{"compound": "CoBe2Al", "space_group": "Fm-3m, cubic", "method": "r²SCAN", "ΔEf [eV per atom]": -0.11}
{"compound": "calcium carbonate", "space_group": "P321, trigonal", "method": "HSE06", "ΔEf [eV per atom]": -2.34, "measured": "CaCO3 (calcite, R-3c): formation enthalpy -1206.9 kJ/mol (298 K)"}
{"compound": "Lu2Zr4SnSb2", "space_group": "I4/mmm, tetragonal", "method": "r²SCAN", "average volume per atom [A^3/atom]": 23.8}
{"compound": "MgFeF4", "space_group": "Cmmm, orthorhombic", "method": "r2SCAN+U", "remark": "the magnetic order is undecided", "largest atomic magnetic moment [μB]": 3.48, "volume magnetization μ0M [T]": 0.00, "energy gain of the FM state over the most stable alternative spin configuration [meV per magnetic atom]": 0.0}
{"compound": "Y12Pd2Tl3", "space_group": "I4/mmm, tetragonal", "method": "r²SCAN", "ΔEf [eV per atom]": -0.41}
{"compound": "1T-zirconium diselenide", "space_group": "P-3m1, trigonal", "method": "diffusion Monte Carlo on cohesion (with LDA's fixed nodes, against r2SCAN)", "change in cohesive energy on going from DFT to diffusion QMC [eV per atom]": 0.12}
{"compound": "SiB3N4", "space_group": "P-3m1, trigonal", "method": "PBE", "average volume per atom [A^3/atom]": 12.0}
{"compound": "NiFeVO4", "space_group": "Imma, orthorhombic", "method": "r²SCAN", "magnetization M [μB/atom]": 0.14, "measured": "NiFeVO4 (spinel, Fd-3m): saturation moment per atom 0.1 μB (0 K)"}
{"compound": "Rb4SnCl6", "space_group": "R-3c, rhombohedral", "method": "r2SCAN+rVV10", "average volume per atom [A^3/atom]": 32.4}
{"compound": "CaThTa2O8", "space_group": "P2", "method": "r²SCAN", "mass density [g/cm^3]": 8.12, "crystal binding energy relative to isolated atoms [eV per atom]": 7.38}
{"compound": "ZnGaHfN3", "space_group": "R3m", "method": "r²SCAN", "mass density [g/cm^3]": 8.31, "formation energy with respect to competing phases [meV/atom]": 11, "crystal binding energy relative to isolated atoms [eV per atom]": 5.16}
{"compound": "manganese selenite", "space_group": "Cc, monoclinic", "method": "r2SCAN+U", "average volume per atom [A^3/atom]": 15.3, "measured": "MnSeO3 (P21/c): volume 14.35 Å³/atom (293 K, diffraction)"}
{"compound": "KTaSe3", "space_group": "Cmc21, orthorhombic", "method": "r²SCAN", "Fermi-level density of states normalized to its average on the emptier side": 0.21, "average density of states on the emptier side [per eV per atom]": 0.23}
{"compound": "LuTaIr2", "space_group": "Fm-3m, cubic", "method": "r²SCAN", "magnetization M [μB/atom]": 0.00}
{"compound": "CdCO3", "space_group": "R32", "method": "r²SCAN", "magnetization M [μB/atom]": 0.00}
{"compound": "CsPaSe3", "space_group": "Pm-3m, cubic", "method": "r²SCAN", "r2SCAN high-frequency relative permittivity": 8.94}
{"compound": "PtGaSe3", "space_group": "P3m1", "method": "r2SCAN+rVV10", "ΔEf [eV per atom]": -0.53}
{"compound": "Mn2Ni4AlSn", "space_group": "P4/mmm, tetragonal", "method": "r²SCAN", "average volume per atom [A^3/atom]": 12.8}
{"compound": "RbPaS3", "space_group": "Pm-3m, cubic", "method": "an optimally tuned hybrid (PBE-based)", "optimally tuned αSR [%]": 26.0, "WF spread Ω for the orbital used to tune the hybrid [Å²]": 2.52}
{"compound": "aluminum nitride", "method": "r²SCAN", "magnetization M [μB/atom]": 0.00}
{"compound": "LiCa2Ga", "space_group": "Fm-3m, cubic", "method": "r²SCAN", "magnetization M [μB/atom]": 0.00}
{"compound": "RbAu2Br3", "space_group": "Imm2, orthorhombic", "method": "HSE06", "calculated Eg [eV]": 3.29}
{"compound": "Li5NiSb2", "space_group": "Pmmn, orthorhombic", "method": "r²SCAN", "magnetization M [μB/atom]": 0.00}
{"compound": "RaBaHf2O6", "space_group": "Fm-3m", "method": "HSE06", "ion-clamped dielectric constant": 4.17, "frequency of the lowest Γ-point optical mode [cm⁻¹]": 95, "maximum phonon frequency ω_max at Γ (with NAC) [cm⁻¹]": 804}
{"compound": "Li3CrI4Br2", "space_group": "C2, monoclinic", "method": "r2SCAN+rVV10", "calculated smallest direct gap [eV]": 1.49}
{"compound": "γ-cobalt(II) orthosilicate", "method": "r2SCAN+U", "ΔEf [eV per atom]": -2.05, "measured": "Co2SiO4 (Pnma): formation enthalpy -353 kcal/mol (single crystal, 298 K)"}
{"compound": "LiBe2MoO4", "space_group": "R-3m, rhombohedral", "method": "r2SCAN+U", "magnetization M [μB/atom]": 0.38}
{"compound": "PdF3", "space_group": "R-3c", "method": "r²SCAN", "maximum spin polarization of the current over all directions [%]": 0.0, "max. AM spin splitting [eV]": 0.00, "mean altermagnetic band splitting [eV]": 0.000, "energy by which the lowest altermagnetic ordering is favored over its best non-AM competitor [meV per magnetic atom]": -104.3}
{"compound": "MnOs", "space_group": "P63/mmc, hexagonal", "method": "r²SCAN", "ΔEf [eV per atom]": -0.02}
{"compound": "AgCuF5", "space_group": "P-1, triclinic", "method": "r²SCAN", "energy gain of the FM state over the most stable alternative spin configuration [meV per magnetic atom]": -116}
{"compound": "LuCu3ZnS4", "space_group": "Pmc21, orthorhombic", "method": "r²SCAN", "mass density [g/cm^3]": 5.83, "formation energy with respect to competing phases [meV/atom]": 52, "crystal binding energy relative to isolated atoms [eV per atom]": 4.19}
{"compound": "ruthenium diphosphide", "space_group": "Cmc21, orthorhombic", "method": "PBE", "average volume per atom [A^3/atom]": 14.4, "measured": "RuP2 (Pnnm): volume 14.42 Å³/atom (diffraction)"}